Formula	Symmetry	Case	Method	Remark	Result	measured
intermetallic Ag₂InSn	P4/mmm, No. 123	-	SevenNet-0 (machine-learned potential)	doubtful: it relaxed to a cell whose proportions differ from the given one's by over 8%	formation energy from the elements 0.02 eV atom⁻¹	-
AlBN₂	P3m1, No. 156	-	PBEsol	-	static dielectric constant 10.3	-
N₃Si₂Zr	P3̄m1, No. 164	-	PBE	doubtful: it includes the strain energy of another functional's geometry	formation energy from the elements -0.56 eV atom⁻¹	-
rhombohedral germanium telluride	-	-0.8% (0001) biaxial strain	PBEsol	-	compression modulus 45 GPa	unstrained GeTe (rhombohedral, R3m): bulk modulus = 38.7 GPa (ceramic, 300 K, derived from ultrasonic sound velocities)
LiAu3	Pm-3m	-	PET-OMAD-S (machine-learned potential)	-	Hill-averaged shear modulus G_H 41.65 GPa; modulus of elasticity (Hill average) 112.0 GPa; elastic constant C11 161.9 GPa; elastic constant C12 98.65 GPa; elastic constant C44 50.07 GPa; Hill-averaged Poisson ratio 0.344	-
intermetallic Ti₂Cd	I4/mmm, No. 139	-	r2SCAN	-	volume per atom 18.2 Å³ per atom	volume = 18.36 Å³/atom (diffraction)
zinc-blende ZnO	-	-	r2SCAN	-	calculated minimum direct band gap 1.118 eV	band gap = 3.27 eV (zinc blende)
PtHg2	P4/mmm	-	PBEsol	-	cell parameter a 4.746 Å; unit-cell parameter c 2.927 Å; density 15.02 g cm⁻³; mean NN distance 2.788 Å	a = 4.68, c = 2.91 Å, density = 15.6 g/cm³ (PtHg2 type, tetragonal, calculated from lattice parameters)
CN₂NbZr₂	P3̄m1, No. 164	-	PBEsol	without LO-TO splitting	top zone-centre optical mode 610 1/cm	-
LaCl3	Fm-3m	-	LDA	-	calculated energy gap 2.37 eV	LaCl3 (P63/m): optical gap = 6.53 eV (10 K, luminescence excitation spectrum)
intermetallic TaW₂	P3̄m1, No. 164	-	PBEsol	-	density 18.74 g cm⁻³; mean NN distance 2.753 Å; cell parameter a 4.506 Å; unit-cell parameter c 2.765 Å; mean W-site bond distance (CN = 8) 2.759 Å	-
HgZn₂S₃ (mercury zinc sulfide)	P3m1, No. 156	-	PET-OMAD-S (machine-learned potential)	-	volume per atom 21.1 Å³ per atom	-
Al4As3P	P-43m	-	GFN1-xTB (tight binding)	-	polycrystalline longitudinal elastic wave velocity v_l 5.581 km/s; transverse sound velocity v_t of the polycrystalline aggregate 2.949 km/s; elastic-constant Debye temperature T_D 352.7 K	-
Mg2SiO4	Fd-3m	-	PET-MAD-S 1.6 (machine-learned potential)	-	average lattice thermal conductivity at 300 K 29.76 W/m-K; Tr(κ_L)/3 at 300 K with zero isotopic mass variance 30.68 W/m-K	Mg2SiO4 (forsterite, Pnma): thermal conductivity = 5.12 W/(m K) (average over directions)
sphalerite-type cadmium telluride	-	+1% (001) biaxial strain	mBJ	-	m_h* (harmonic average over directions) 0.298 m0	unstrained CdTe (F-43m): hole mass = 0.72 m_e
intermetallic Li₃In₂	R3̄m, No. 166	-	PBE	-	N(E) within ~0.2 eV of E_F 0.207 states/eV per atom	-
zinc-blende cadmium selenide	-	ε_[001] = -2.4%, uniaxial	bond-order (force field)	-	E_strain 1.970 meV atom⁻¹; uniaxial normal stress (compression negative) -0.961 GPa	-
sodium	C2/m, No. 12	-	PBEsol	-	compression modulus 8 GPa	Na (bcc, Im-3m): bulk modulus = 6.8 GPa (298 K)
CMoNTa	P4/mmm, No. 123	-	MACE-MPA-0 (machine-learned potential)	without LO-TO splitting	top zone-centre optical mode 376 1/cm	-
beta-cristobalite silica	I4̄2d, No. 122	uniaxial ε_[001] = +2%, ε_⊥ = 0	WC	-	m_h* (harmonic average over directions) 2.950 m0	-
TiNb2CN2	I4/mmm	-	r2SCAN	-	N(E) within ~0.2 eV of E_F 0.335 states/eV per atom; ħω_p (directional average) 7.333 eV; intraband plasma energy for polarisation parallel to the basal plane 8.820 eV; bare c-axis plasma frequency ω_p,c 2.393 eV; ρ_0λ averaged over transport directions 7.684 10⁻¹⁶ Ω m²; resistivity–mean free path product in the basal plane 5.385 10⁻¹⁶ Ω m²	-
COVW	R3m, No. 160	-	PET-MAD-S 1.6 (machine-learned potential)	-	volume per atom 10.2 Å³ per atom	-
Cu₃IO	Pm3̄m, No. 221	-	PBEsol	-	N(E) within ~0.2 eV of E_F 0.314 states/eV per atom; elastic constant C11 103.0 GPa; elastic constant C12 104.8 GPa; elastic constant C44 2.94 GPa; Hill-averaged shear modulus G_H 8.39 GPa; modulus of elasticity (Hill average) 24.52 GPa	-
NaZnGe (sodium zinc germanide)	P4/nmm, No. 129	-	PBEsol	doubtful	N(E) within ~0.2 eV of E_F 0.282 states/eV per atom	-